First-principles data

We ran PET-MAD-S 1.6 (machine-learned potential) on Ag₄CaP₂ (space group Cmmm, No. 65) (under biaxial strain of -0.8% in the (001) plane) and found that its cell volume per atom is 18.3 A^3/atom. We ran r²SCAN+D4+SOC on Ga₅SbAs₄ (space group I4̄m2, No. 119) and found that its formation energy is -0.38 eV/atom. We ran DFT-LDA on AlInO₃ (space group R3m, No. 160) and found that its effective mass of electrons is 0.27 m0. We ran HSE on Sn₂Mg₄BaSi (space group P4/mmm, No. 123) and found that its computed band gap is 0.00 eV. When In₄SbPBi₂ (space group I4̄, No. 82) (under biaxial strain of +3% in the (001) plane) is calculated with BLYP, the lowest q = 0 optical phonon frequency ν_opt (minus sign if imaginary) is 34.30 cm^-1. When AlSbSe₃ (space group C2/m, No. 12) is calculated with HSE06+D3(BJ), the computed band gap is 1.41 eV. We ran HISS on TlCuO₂ (space group R3̄m, No. 166) (remark: without LO-TO splitting) and found that its maximum zone-center phonon frequency (no LO-TO splitting) is 664 cm^-1. We ran GW (G0W0 from HSE06) on Zr₃S₄Se₂ (space group P3m1, No. 156) and found that its computed band gap is 1.64 eV. When YCaLiF₆ (space group P3, No. 143) is calculated with r²SCAN, the lowest q = 0 optical phonon frequency ν_opt (minus sign if imaginary) is 143.5 cm^-1, the average electronic part of the relative permittivity is 2.358, the long-wavelength index of refraction (isotropic average) is 1.536 and the signed birefringence (nε − nω) is 0.016. When ZrS₃ (space group P2₁/m, No. 11) (under biaxial strain of -2.4% in the (001) plane) is calculated with r²SCAN+D3(BJ), the lattice parameter a is 5.011 Å, the b is 3.546 Å, the c is 9.105 Å, the mass density is 3.877 g/cm3, the average nearest-neighbor distance ⟨dNN⟩ is 2.327 Å and the shortest Zr–neighbor distance in the first coordination shell is 2.591 Å. In experiments on ZrS3 (P21/m), a = 5.111, b = 3.618, c = 8.973 Å (powder XRD at room temperature, on the paper's own axes). In experiments on unstrained ZrS3 (monoclinic, P21/m), the density is 3.66 g/cm³ (298 K). When AlGaSb₂S₆ (space group R3m, No. 160) is calculated with rVV10 (remark: without LO-TO splitting), the maximum zone-center phonon frequency (no LO-TO splitting) is 363 cm^-1. We ran DFT-LDA on wurtzite SiC (+0.8% axial strain in the [11̄00] direction) and found that its computed minimum vertical band gap is 3.816 eV. As measured, unstrained SiC (cubic, F-43m) has a smallest direct gap of 6.0 eV (300 K). When In₂YNaCl₆ (space group R3, No. 146) is calculated with HSEsol, the computed band gap is 4.54 eV. We ran HSE on PbSiC (space group Cm) and found that its lowest q = 0 optical phonon frequency ν_opt (minus sign if imaginary) is -45.31 cm^-1. We ran GGA-PBEsol on SrPtAs (space group P-6m2) and found that its formation energy is -1.01 eV/atom. When Zn₂Cd₂Mg₂Te₅Se (space group Pm, No. 6) is calculated with GGA-PBEsol, the bulk modulus B is 43 GPa. When Cu₄Mg₄AsP₃ (space group I4mm, No. 107) is calculated with rMS-RPBEl, the formation energy is -0.41 eV/atom. When SnPd₂Zr (space group P6₃/mmc, No. 194) is calculated with r²SCAN, the formation energy is -0.73 eV/atom. We ran r²SCAN on In₃MgBa₂ (space group Cm, No. 8) (under biaxial strain of -0.75% in the (001) plane) and found that its lowest q = 0 optical phonon frequency ν_opt (minus sign if imaginary) is 56.53 cm^-1. When W5Ta4 (space group C2/m) is calculated with r²SCAN (remark: without LO-TO splitting), the maximum zone-center phonon frequency (no LO-TO splitting) is 203 cm^-1. When Al₂Mo₅TiC₄ (space group P3m1, No. 156) (in the unit cell of TiNb₅Al₂C₄) is calculated with r²SCAN, the average nearest-neighbor distance ⟨dNN⟩ is 2.264 Å and the average first-shell bond length around the Mo site is 2.186 Å. We ran vdW-DF3-opt1 on AlZnNO (space group Pmc2₁, No. 26) and found that its cell volume per atom is 11.1 A^3/atom. When HfMgF₆ (space group Fm3̄m, No. 225) is calculated with r²SCAN (remark: doubtful), the directionally averaged hole effective mass (harmonic mean) is 3.402 m0. When Cs2PbMnBr6 (space group P-3m1) is calculated with GGA-PBEsol, the effective mass of electrons is 1.53 m0.